compound, symmetry, system, theory, remark, result, expt.
Li2CuSb, F-43m, +2% biaxial strain in the (001) plane, WC, -, volume 15.9 Å³/atom, -
orthorhombic Sn2HfPb3O9, Cmmm, -, DFT (PBEsol), -, volume 13.7 Å³/atom, -
GaSi2, P-3m1, on the lattice of GaAl2, DFT (PBEsol), -, density of states within about 0.2 eV of the Fermi level 0.424 states/eV per atom, -
Rb2MnV4O13, I4mm, -, PBE+U, -, net magnetic moment 0.15 μB/atom, -
Li2CdSnS4, I-42m, -, DFT (r2SCAN), -, formation energy -1.03 eV/atom, -
trigonal Ta5TiC6, P-3m1, -, PET-OMat-S (machine-learned potential), -, elastic constant C44 209.9 GPa; Poisson's ratio (Hill average) 0.253; longitudinal speed of sound in a polycrystal 6.520 km/s; transverse speed of sound in a polycrystal 3.751 km/s; elastic Debye temperature 556.4 K, -
CuBiSCl2, Cmcm, -1% uniaxial strain along [010], DFT (PBE), -, lowest optical phonon at the zone centre (negative if imaginary) -32.27 cm⁻¹, -
orthorhombic SnSi3O8, Immm, -, DFT (PBE), without LO-TO splitting, highest zone-center phonon frequency 886 cm-1, -
rhombohedral In3ScO6, R32, "R32-ordered, unlike-pair fraction 50%", DFT (PBE), -, energy relative to the R3 order 1.203 meV/atom, -
rhombohedral Sn2GaHgO6, R3, "(0001) biaxial strain, ε = +2%", DFT (PBEsol), -, volume 12.6 Å³/atom, -
Sc2InAlN4, Pmmm, +0.75% biaxial strain in the (001) plane, DFT (PBE), -, longest distance from N to its first shell of neighbours 2.367 Å; strain normal to the (001) plane -0.344 %, -
rhombohedral GaBAs2, R3m, with the lattice vectors of GaBP2, PET-MAD-S 1.6 (machine-learned potential), without LO-TO splitting, highest zone-center phonon frequency 720 cm-1, -
tetragonal NiLaSi, I41md, -, DFT (LDA), -, lattice constant a 4.113 Å; lattice constant c 13.63 Å; density 6.500 g/cm³; mean distance to the nearest neighbour 2.541 Å; shortest distance from Ni to its first shell of neighbours 2.314 Å; longest distance from Ni to its first shell of neighbours 2.329 Å, "a = 4.178, c = 14.066 Å (powder XRD)"
cubic AlV6Sb, Pm-3, "(111) biaxial strain, ε = -1.5%", DFT (PBE), -, lattice constant a 4.868 Å; density 6.549 g/cm³; mean distance to the nearest neighbour 2.431 Å; shortest distance from Al to its first shell of neighbours 2.689 Å; longest distance from Al to its first shell of neighbours 2.711 Å; strain normal to the (111) plane 2.331 %, -
GeSiO4, P321, -, DFT (PBEsol), -, computed band gap 3.60 eV, -
trigonal HgPbSSe, P3m1, at 2 gigapascals, DFT (PBE), -, computed band gap 0.35 eV, -
Pd5Cu2, C2/m, +5.4% shear strain between [100] and [010], PET-OMat-S (machine-learned potential), -, energy relative to the unstrained cell 9.990 meV/atom; shear stress 4.112 GPa, -
Au2Bi, Fd-3m, -, PBE+D3(BJ), -, density of states within about 0.2 eV of the Fermi level 0.231 states/eV per atom, -
tetragonal MoWO6, P4/mmm, at 2.5 gigapascals, PET-MAD-S 1.6 (machine-learned potential), -, volume 13.5 Å³/atom, -
rhombohedral AlGa2InS6, R3, -, MACE-MPA-0 (machine-learned potential), -, lowest optical phonon at the zone centre (negative if imaginary) 62.66 cm⁻¹, -
rhombohedral AlIn3P4, R3m, "(0001) biaxial strain, ε = +2%", hybrid DFT (HSE06), -, computed band gap 1.75 eV, "AlIn3P4 (alloy, P63mc): band gap 2.05 eV (nanostructure, 300 K, cathodoluminescence)"
CaF2-type Ga2Pt, -, with the lattice vectors of PtAl2, PET-MAD-S 1.6 (machine-learned potential), -, bulk modulus 113 GPa, -
orthorhombic SnTiPb2O6, Pmm2, "(100) biaxial strain, ε = +2%", MACE-MPA-0 (machine-learned potential), -, volume 14.1 Å³/atom, -
rhombohedral GaP, R-3m, -, PET-MAD-S 1.6 (machine-learned potential), -, energy relative to the zinc blende structure 130.9 meV/atom, -